r2SCAN gives GaMn2NaO4 [I-42m, tetragonal] a volume of 13 Å³/atom. LDA gives C2O6SrZn [P-4n2, tetragonal] a volume of 13 Å³/atom. r2SCAN gives zabuyelite (CLi2O3) a volume of 10 Å³/atom. In the lab, it shows a volume of 9.74 Å³/atom (diffraction). r2SCAN+U gives F15Fe3In2 [P4/mmm, tetragonal] a volume of 16 Å³/atom. r2SCAN gives AsMn [F-43m, cubic] a volume of 23 Å³/atom. In the lab, AsMn (Pnma) shows a volume of 16.73 Å³/atom (diffraction). r2SCAN gives CuNi3O4 [Pm-3m, cubic] a volume of 9 Å³/atom. PBE gives half-Heusler AsMnNi a volume of 15 Å³/atom. r2SCAN+U predicts that Mg4NCl5 [C2/c] has a volume of 19 Å³/atom. PBE gives GaMn2SiY2 [P4mm, tetragonal] a volume of 19 Å³/atom. r2SCAN predicts that CsCl-type IrLu has a volume of 19 Å³/atom. Measurements on IrLu (Pm-3m) find a volume of 18.46 Å³/atom (diffraction). r2SCAN+U gives Ba2FeF6 [I4/mmm] a volume of 15 Å³/atom. r2SCAN gives C4N4PtZn [P4_2/mcm, tetragonal] a volume of 19 Å³/atom. r2SCAN predicts that LiYMn2Si2 [P4mm] has a volume of 18 Å³/atom. r2SCAN predicts that Mn4Co7Si4 [P-43m] has a volume of 11 Å³/atom. r2SCAN predicts that α-YSF [P4/nmm] has a volume of 16 Å³/atom. As measured, YSF (P63/mmc) has a volume of 19.88 Å³/atom (diffraction). r2SCAN+rVV10 gives Ra4Sb2O [I4mm] a volume of 39 Å³/atom.